InBiCa2S5 (Cmc21, No. 36), P = 2 GPa; HSE12; theoretical band gap: 2.67 eV
Cu2GeSe3 (Cc), -1% uniaxial strain along [100]; DFT-HSE06; theoretical band gap: 0.46 eV [experiment: unstrained Cu2GeSe3 (Cc): band gap 0.81 eV (300 K, optical absorption edge)]
Ni3Co4Fe3 (P3m1, No. 156); DFT-HSE06; theoretical band gap: 0.00 eV
AlMg2NaSe4 (I-42m, No. 121); DD-PBE0; theoretical band gap: 3.91 eV
TiGa7 (Fm-3m), -0.5% biaxial strain in the (001) plane; DFT-HSE06; theoretical band gap: 0.00 eV
C4H4TlI3N2 (P-1, No. 2), +0.75% uniaxial strain parallel to [010]; rVV10; theoretical band gap: 1.41 eV
MoWNbSe6 (Cm, No. 8), P = 2 GPa; GFN1-xTB (tight binding); theoretical band gap: 0.00 eV
γ-Y2Si2O7 (P21/c); vdW-DF-cx; theoretical band gap: 5.02 eV
CdPtF6 (P-31c); DD-r2SCANH; theoretical band gap: 6.80 eV
Zn3Li4 (P6/mmm, No. 191); WC; theoretical band gap: 0.00 eV
AuCaAs (P-62m, No. 189); DFT-HSE06; theoretical band gap: 0.00 eV
BiIn2Sb (P21/m, No. 11), biaxial ε∥ = -0.75%, (100) plane; DFT-HSE06; theoretical band gap: 0.00 eV
Ga5B3N7As (P3m1); HSE12s; theoretical band gap: 0.00 eV
CuVTi (Cmmm, No. 65), keeping the HfTiCu lattice; optB88-vdW; theoretical band gap: 0.00 eV
CrAgP2S6 (P2/c, No. 13); DFT-HSE06 (remark: not the ground state; doubtful: the step to a band edge, which was taken from another method's bands, may not hold here); theoretical band gap: 2.05 eV [experiment: optical gap 1.32 eV (300 K, absorption onset from transmission and reflection)]
FeLaO3 (P4/mbm, No. 127); DFT-HSE06 (remark: doubtful); theoretical band gap: 1.40 eV